Computed values

At the GGA-PBE level, SnMn6GeC2 [#123] (under uniaxial strain of +2% in the [001] direction) shows an average volume per atom of 11.5 Å^3/atom.
At the GGA-PBEsol level, B2 nickel monoaluminide [#221] (under 4.5 GPa pressure) shows an average volume per atom of 11.4 Å^3/atom. In experiments on NiAl (Pm-3m) at ambient pressure, the volume is 11.96 Å³/atom (diffraction).
At the GGA-PBEsol level, ordered Hf0.5Zr0.5 [#187] ((0001) in-plane biaxial strain of -3%) shows an average volume per atom of 21.3 Å^3/atom.
At the AM05 level, tetragonal Cu2BaS2 shows an average volume per atom of 18.4 Å^3/atom. Measurements on Cu2BaS2 (Pnma) find a volume of 19.67 Å³/atom (diffraction).
According to GGA-PBEsol, SnZn3Hf4O12 [Im-3] has an average volume per atom of 11.8 Å^3/atom.
At the SevenNet-l3i5 (machine-learned potential) level, cubic perovskite PTO (Pmmm prior to relaxation) shows an average volume per atom of 12.5 Å^3/atom. In experiments on PbTiO3 (P4mm), the volume is 12.66 Å³/atom (90 K, diffraction).
According to PET-OMAD-S+D3(BJ) (machine-learned potential), MgCd4O5 [Cm] (-1% uniaxial strain along [010]) has an average volume per atom of 14.9 Å^3/atom.
At the GGA-PBE level, CaMg9Co2 intermetallic [#191] (under uniaxial strain of +1.6% in the [1-100] direction) shows an average volume per atom of 22.5 Å^3/atom.
According to vdW-DF2, MoWO2S2 [#187] (under 2 GPa pressure) has an average volume per atom of 15.3 Å^3/atom.
At the r2SCAN meta-GGA level, cubic tantalum monocarbide shows an average volume per atom of 11.1 Å^3/atom. Experiment gives it a volume of 11.04 Å³/atom (diffraction).
At the GGA-PBEsol level, Mg5ZnO6 [P31m] (+1% biaxial strain in the (10-10) plane) shows an average volume per atom of 12.0 Å^3/atom.
According to GGA-PBEsol, K2LiMnF6 [Fm-3m] has an average volume per atom of 12.6 Å^3/atom.